{"formula": "LaAc2GaN3", "sg": "R-3m", "xc": "r2SCAN", "volume [Å^3/atom]": 22.2}
{"formula": "LiNb8B3O8", "sg": "P-3m1", "xc": "r2SCAN", "volume [Å^3/atom]": 12.9}
{"formula": "CuPS", "sg": "Pbcn", "xc": "r2SCAN", "volume [Å^3/atom]": 17.3}
{"formula": "Zr5CTe3", "sg": "Cmmm", "xc": "PBEsol", "volume [Å^3/atom]": 23.5}
{"formula": "Sr16PbBi7PtSc7O48", "sg": "P-1", "xc": "r2SCANh", "volume [Å^3/atom]": 13.7}
{"formula": "Mg2Zr", "sg": "P-3m1", "xc": "PBEsol", "volume [Å^3/atom]": 22.5}
{"formula": "Sn2AsTe", "sg": "R3m", "xc": "r2SCAN+rVV10", "volume [Å^3/atom]": 28.4}
{"formula": "Cs2Cu3O2Br", "sg": "P-3m1", "xc": "r2SCAN+rVV10", "volume [Å^3/atom]": 27.1}
{"formula": "Pr2Si2S7", "sg": "P-1", "xc": "r2SCAN", "volume [Å^3/atom]": 22.7}
{"formula": "TiMoAl2", "sg": "P4/mmm", "xc": "r2SCAN", "volume [Å^3/atom]": 15.4}
{"formula": "LiScZr15O31", "sg": "P1", "xc": "r2SCAN", "volume [Å^3/atom]": 11.8}
{"formula": "InGa2Sb3", "sg": "Cc", "xc": "r2SCAN+rVV10", "volume [Å^3/atom]": 30.4}
{"formula": "OsIr3Al5", "sg": "Cmmm", "xc": "r2SCAN", "volume [Å^3/atom]": 13.5}
{"formula": "YGaF6", "sg": "R-3", "xc": "r2SCAN+rVV10", "volume [Å^3/atom]": 13.6}
{"formula": "Nb6RhGa", "sg": "Pm-3", "xc": "r2SCAN", "volume [Å^3/atom]": 17.1}
{"formula": "pyrochlore WO3", "xc": "r2SCAN+U", "volume [Å^3/atom]": 16.8, "lab value": "WO3 (P21/c): volume 13.22 Å³/atom (diffraction)"}
{"formula": "Sc8C5F3", "sg": "P-4m2", "xc": "r2SCAN", "volume [Å^3/atom]": 12.7}
{"formula": "Li2Mg(CO3)2·2H2O", "sg": "P21/c", "xc": "r2SCAN+rVV10", "volume [Å^3/atom]": 8.1}
{"formula": "Fe2ZrGa", "sg": "Fm-3m", "xc": "r2SCAN", "volume [Å^3/atom]": 14.9}
{"formula": "TaW3N6", "sg": "P-31m", "xc": "r2SCAN", "volume [Å^3/atom]": 11.5}
{"formula": "Cs2La2Ti3O10", "sg": "I4/mmm", "xc": "r2SCAN", "volume [Å^3/atom]": 14.6}
{"formula": "LiBi3O8", "sg": "Immm", "xc": "r2SCAN+rVV10", "volume [Å^3/atom]": 12.8}
{"formula": "Li2O", "sg": "Fm-3m", "xc": "r2SCAN+rVV10", "volume [Å^3/atom]": 8.0, "lab value": "volume 8.18 Å³/atom (diffraction)"}
{"formula": "CoRuP2", "sg": "Pmc21", "xc": "r2SCAN", "volume [Å^3/atom]": 12.5}
{"formula": "Pb2Ni2O7", "sg": "Fd-3m", "xc": "r2SCAN", "volume [Å^3/atom]": 11.0}
{"formula": "ThZrO4", "sg": "P21", "xc": "HSEsol", "volume [Å^3/atom]": 12.8}
{"formula": "ErRhS3", "sg": "Pnma", "xc": "r2SCAN", "volume [Å^3/atom]": 17.9}
{"formula": "defect chalcopyrite ZnGa2Te4", "sg": "I-4", "xc": "r2SCAN+rVV10", "volume [Å^3/atom]": 30.1}
{"formula": "Cu16Cd8Sn7TcTe24Se8", "sg": "Cm", "xc": "r2SCAN+rVV10", "volume [Å^3/atom]": 28.0}
{"formula": "CsNi6In4Sb4", "sg": "P6/mmm", "xc": "r2SCAN+rVV10", "volume [Å^3/atom]": 21.9}
{"formula": "Na7Pr16InAlRu7O48", "sg": "P-1", "xc": "r2SCAN", "volume [Å^3/atom]": 13.0}
{"formula": "Ca2Pd2Ge3", "sg": "Cmcm", "xc": "r2SCAN", "volume [Å^3/atom]": 19.6}